crystal, symmetry, measured, functional, cell volume per atom [A^3/atom]
Te7SCl2, "Cm, No. 8", -, r2SCAN+D4, 36.4
ZnAl2SnN4, I-42m, -, DFT (r2SCAN), 11.8
ZnAl2Se4, I-4, volume = 23.58 Å³/atom (diffraction), r2SCAN+rVV10, 23.8
CsAgNpS3, Cmcm, "volume = 26.86 Å³/atom (100 K, diffraction)", DFT (r2SCAN), 27.9
BiRb2As, "P212121, No. 19", -, r2SCAN+rVV10, 39.6
AuPd2Mn4Ti2, "I4/mmm, No. 139", -, DFT (r2SCAN), 15.4
CaHf2O5, Cc, -, DFT (r2SCAN), 12.9
Cr6Al7Cu7Se20, "C2, No. 5", -, HSE06+D3, 21.7